DFT results

1. orthorhombic MgP2 [Pna2_1]: PET-OMat-S+D3(BJ) (machine-learned potential) (remark: without LO-TO splitting) top zone-centre optical mode 461 cm⁻¹
2. monoclinic strontium metavanadate [C2/m], on the lattice of BaV2O6: PET-OMat-S (machine-learned potential) (remark: without LO-TO splitting) top zone-centre optical mode 928 cm⁻¹
3. orthorhombic BiCdMgLi2Sb [Pmm2], +5.4% shear strain between [001] and [100]: r²SCAN (remark: without LO-TO splitting) top zone-centre optical mode 314 cm⁻¹
4. trigonal ZnAt2 [P-3m1]: PET-MAD-S 1.6+D3(BJ) (machine-learned potential) (remark: without LO-TO splitting) top zone-centre optical mode 146 cm⁻¹
5. InGaAl4As6 [P3m1]: PET-MAD-S 1.6 (machine-learned potential) (remark: without LO-TO splitting) top zone-centre optical mode 383 cm⁻¹
6. Na2BaS2 [I4/mmm]: BEEF-vdW (remark: without LO-TO splitting) top zone-centre optical mode 252 cm⁻¹
7. tetragonal ordered In0.4Al0.6P [I-4m2]: GFN1-xTB (tight binding) (remark: without LO-TO splitting) top zone-centre optical mode 386 cm⁻¹
8. Rb2AlF6 [P-3m1]: BEEF-vdW (remark: without LO-TO splitting) top zone-centre optical mode 516 cm⁻¹
9. CaCuO2 [P4/mmm], +3% biaxial strain in the (100) plane, other dimensions held: r²SCAN (remark: without LO-TO splitting) top zone-centre optical mode 589 cm⁻¹ [experimental value: CaCuO2 (infinite-layer, P4/mmm): highest zone-centre phonon = 573 cm⁻¹ (film, 300 K, infrared reflectivity)]
10. rhombohedral SnCrS2 [R-3m]: MACE-MPA-0 (machine-learned potential) (remark: not the ground state; without LO-TO splitting) top zone-centre optical mode 292 cm⁻¹
11. trigonal InAg2PdCo [P3m1], +2.4% biaxial strain in the (0001) plane, other dimensions held: GGA-PBEsol (remark: without LO-TO splitting) top zone-centre optical mode 185 cm⁻¹
12. Zn2SiO4-III [Pnma], +1.5% shear strain between [001] and [010]: rigid-ion Morse (force field) (remark: without LO-TO splitting) top zone-centre optical mode 919 cm⁻¹
13. trigonal Mg2CaSb2O8 [P-3]: GGA-PBEsol (remark: without LO-TO splitting) top zone-centre optical mode 907 cm⁻¹
14. tetragonal AgNiCo [I4mm]: r²SCAN (remark: without LO-TO splitting) top zone-centre optical mode 259 cm⁻¹
15. HfZr2Cu [P4/mmm]: DFT-LDA (remark: without LO-TO splitting) top zone-centre optical mode 185 cm⁻¹
16. trigonal ordered InP0.75As0.25 [P3m1], +0.8% uniaxial strain along [0001]: PET-MAD-S 1.6 (machine-learned potential) (remark: without LO-TO splitting) top zone-centre optical mode 326 cm⁻¹
17. rhombohedral SnPd2Ca [R-3m], +4.5% uniaxial strain along [1-100]: HSE (remark: without LO-TO splitting) top zone-centre optical mode 220 cm⁻¹
18. BiAlO3 [R-3]: HSE06+D3(BJ) (remark: without LO-TO splitting) top zone-centre optical mode 767 cm⁻¹
19. tetragonal FeTi4 [I4/m], at 12 GPa: r²SCAN (remark: without LO-TO splitting) top zone-centre optical mode 316 cm⁻¹
20. hexagonal AgBaSb [P-6m2]: r²SCAN (remark: without LO-TO splitting) top zone-centre optical mode 147 cm⁻¹
21. tetragonal Al3Pt2Pd [P4/mmm]: HSE (remark: without LO-TO splitting) top zone-centre optical mode 322 cm⁻¹
22. monoclinic magnesium metaphosphate [C2/m]: HISS+SOC (remark: without LO-TO splitting) top zone-centre optical mode 1338 cm⁻¹
23. 3R-MoS2 [R3m], +2.4% shear strain between [1-100] and [0001]: GFN1-xTB (tight binding) (remark: doubtful: it relaxed to a cell whose proportions differ from the given one's by over 8%; without LO-TO splitting) top zone-centre optical mode 403 cm⁻¹ [experimental value: unstrained MoS2 (P63/mmc): highest zone-centre phonon = 470 cm⁻¹ (300 K, infrared reflectivity)]
24. tetragonal ReRb2CsO4 [I-4], +2.4% biaxial strain in the (001) plane, other dimensions held: GGA-PBEsol (remark: without LO-TO splitting) top zone-centre optical mode 834 cm⁻¹